{"formula": "LuPdAs", "sg": "P63/mmc", "xc": "a learned potential, at 300 K with vibrations, on a structure that the potential relaxed and DFT didn't", "MLIP atomic volume at 300 K with phonon contributions [A^3/atom]": 18.94}
{"formula": "FeMoGe", "sg": "F-43m, no. 216", "case": "temperature: 300", "xc": "Boltzmann equation in PET-OMat, on a structure that the potential relaxed and DFT didn't", "orientationally averaged κph at T = 300 K from the BTE with MLIP force constants [W/(m K)]": 28.61, "largest eigenvalue of the κl tensor at 300 K (MLIP + BTE) [W/(m K)]": 28.61, "lowest principal lattice thermal conductivity (LTC) at 300 K from a phonon BTE calculation with a machine learning potential (MLP) [W/(m K)]": 28.61, "anisotropy factor κ_lat(max)/κ_lat(min) at T = 300 K from the BTE with MLIP force constants": 1.00, "directionally averaged lattice thermal conductivity κL of the isotopically pure crystal at 300 K from the phonon BTE with an ML potential [W/(m K)]": 32.82, "MLIP-predicted mean relative line width of the phonon modes at 300 K from the Peierls-Boltzmann equation [%]": 0.5}
{"formula": "ErTlP2Se6", "sg": "P2_1, no. 4", "xc": "r2SCAN+rVV10", "ε(0)": 12}
{"formula": "PdNa2H2", "sg": "I4/mmm, no. 139", "xc": "DFT-r2SCAN", "volumetric mass density [g/cm^3]": 3.64, "formation energy with respect to competing phases [meV atom⁻¹]": -45, "D(EF) [per eV per atom]": 0.07}
{"formula": "In3AuCa4", "sg": "Im-3m, no. 229", "xc": "DFT-PBEsol", "heat of formation [eV/atom]": -0.5}
{"formula": "Li4Ge5O12", "sg": "C2/c, no. 15", "xc": "r2SCAN, averaged at 300 K", "direction-averaged hole mass [mₑ]": 2.87}
{"formula": "Zn2(TeO3)Br2", "sg": "Pccn", "measured": "density = 4.725 g/cm³ (orthorhombic, single crystal, calculated from X-ray cell)", "xc": "r2SCAN+rVV10", "volumetric mass density [g/cm^3]": 4.84, "formation energy with respect to competing phases [meV atom⁻¹]": -21, "crystal binding energy relative to isolated atoms [eV/atom]": 3.43}
{"formula": "eta-manganese(II) nitride", "measured": "formation enthalpy = -204.2 kJ/mol (tetragonal)", "xc": "DFT-r2SCAN", "heat of formation [eV/atom]": -0.6}
{"formula": "Sr2ScAsO6", "sg": "R-3", "xc": "DFT-PBEsol", "net magnetization [μB per atom]": 0.0}
{"formula": "Sc3PbC", "sg": "Pm-3m", "xc": "DFT-r2SCAN", "phonon-limited resistivity at 300 K along the most conductive direction (r2SCAN) [uOhm cm]": 25.82, "ρ_max/ρ_min over crystal directions in r2SCAN": 1, "phonon-limited resistivity at 77 K from the Ziman formula (r2SCAN) [uOhm cm]": 2.37, "r2SCAN relative temperature coefficient of the electron-phonon resistivity, d(ln ρ)/dT, at 300 K [% per K]": 0.41, "Drude momentum relaxation time at T = 300 K calculated with r²SCAN [fs]": 22.0, "r2SCAN plasma frequency [eV]": 2.94}
{"formula": "GaAg", "sg": "R-3m, no. 166", "xc": "DFT-r2SCAN", "volumetric mass density [g/cm^3]": 8.65, "crystal binding energy relative to isolated atoms [eV/atom]": 2.81, "D(EF) [per eV per atom]": 0.331}
{"formula": "FeIr3", "sg": "Pm-3m", "measured": "density = 19.3 g/cm³ (chengdeite, X-ray density)", "xc": "DFT-r2SCAN", "volumetric mass density [g/cm^3]": 19.05, "formation energy with respect to competing phases [meV atom⁻¹]": 31, "crystal binding energy relative to isolated atoms [eV/atom]": 6.59, "D(EF) [per eV per atom]": 0.93}
{"formula": "La3Al11", "sg": "Immm", "xc": "r2SCAN+rVV10", "volume per atom [A^3/atom]": 21}
{"formula": "La2C2I", "sg": "C2/c", "xc": "DFT-r2SCAN", "charge-current spin polarization Pj (majority spin positive) [%]": 0.0, "lowest plasma frequency ωp along any direction [eV]": 0.51, "largest principal value of the plasma frequency tensor [eV]": 4.16, "ρ × λ [10⁻¹⁶ Ω m²]": 38.2, "resistivity–mean free path product along the most favorable axis [10⁻¹⁶ Ω m²]": 17.0, "worst-axis ρλ product [10⁻¹⁶ Ω m²]": 455.4}
{"formula": "SnI2Cl6", "sg": "P-1, no. 2", "xc": "rev-vdW-DF2", "volumetric mass density [g/cm^3]": 3.47}
{"formula": "AlMo2ScC2", "sg": "P6_3/mmc, no. 194", "xc": "DFT-r2SCAN", "net magnetization [μB per atom]": 0.0}
{"formula": "VKBr6", "sg": "C2/c, no. 15", "xc": "DFT-r2SCAN", "high-frequency dielectric constant": 10.69}
{"formula": "SnClF (tin(II) chloride fluoride)", "sg": "P4/nmm, no. 129", "xc": "DFT-HSE06", "calculated min. direct gap [eV]": 3.88}
{"formula": "LiOH (lithium hydroxide)", "sg": "P4/nmm, no. 129", "measured": "density = 1.5 g/cm³ (298 K)", "xc": "HSE06+D3", "calculated min. direct gap [eV]": 6.29, "volumetric mass density [g/cm^3]": 1.62, "formation energy with respect to competing phases [meV atom⁻¹]": 12}
{"formula": "Cs2TiF6 (cesium hexafluorotitanate)", "sg": "P-3m1, no. 164", "measured": "volume = 18.59 Å³/atom (295 K, diffraction)", "xc": "r2SCAN+rVV10", "volume per atom [A^3/atom]": 18}
{"formula": "ZnB2O4 (zinc metaborate)", "sg": "Ibam, no. 72", "measured": "ZnB2O4 (phase not stated): density = 4.2 g/cm³ (single crystal)", "xc": "r2SCAN+rVV10", "volumetric mass density [g/cm^3]": 3.56, "formation energy with respect to competing phases [meV atom⁻¹]": 101, "crystal binding energy relative to isolated atoms [eV/atom]": 5.96}
{"formula": "BaK2SiTe4", "sg": "I-42m, no. 121", "xc": "G₀W₀@r2SCAN (with r2SCAN's spin-orbit coupling added)", "calculated direct QP gap (G₀W₀+SOC) [eV]": 2.43, "calculated G0W0+SOC direct–fundamental gap difference [eV]": 0.00}
{"formula": "TiAgNaF6", "sg": "P312, no. 149", "xc": "r2SCAN+rVV10", "heat of formation [eV/atom]": -3.0}
{"formula": "CaHCl (calcium hydride chloride)", "sg": "P-6m2, no. 187", "measured": "CaHCl (P4/nmm): formation enthalpy = -504.2 kJ/mol (at 298 K)", "xc": "DFT-r2SCAN", "heat of formation [eV/atom]": -1.7}